Simulation summary

1. Lu2InF7 (Cmmm): DFT-HSE06 calculated band gap 5.12 eV
2. Cu2NiAg3Al2 (Pm): DFT-PBEsol calculated band gap 0.00 eV
3. Sc3PtZn3Si2 (P-62m), (10-10) surface, 5.6 Å film: DFT-PBEsol calculated band gap 0.00 eV
4. AgHg2BSe4 (I-4), (100) facet, d_slab = 14.4 Å: DFT-PBEsol calculated band gap 0.27 eV
5. KRb2Tl3I6 (C2/m): DFT-r2SCAN calculated band gap 3.49 eV
6. TaCo (Cmcm), (010) surface, 12.4 Å film: AM05 calculated band gap 0.00 eV
7. Ta2Cr2O11 (R-3m), 2D slab, N = 2 layers: N12-SX calculated band gap 3.25 eV
8. RuCo2Cu (I-4m2), (100) surface, 3.5 Å film: DFT-HSE06 calculated band gap 0.00 eV
9. Pt5Cu (C2/m), (100) facet, d_slab = 11.6 Å: HSE12s calculated band gap 0.00 eV
10. CeAl (Cmcm): PBEsol+SOC calculated band gap 0.00 eV
11. Y2Cr2C3 (C2/m), (010) facet, d_slab = 5.0 Å: rMS-RPBEl calculated band gap 0.00 eV
12. Mg3Y2Sc (P4/mmm): DFT-r2SCAN calculated band gap 0.00 eV
13. ditin trisulfide (R-3): DFT-HSE06 calculated band gap 0.98 eV; vs measured: Sn2S3 (Pnma): band gap = 1.1 eV (single crystal, XPS and inverse photoemission)
14. KNCO (R3m), (11-20) facet, d_slab = 12.5 Å: HISS calculated band gap 6.18 eV
15. Ta2W3S10 (Cm): HSE06+D3(BJ) calculated band gap 0.00 eV
16. W4Cr9 (R-3m): DFT-r2SCAN calculated band gap 0.00 eV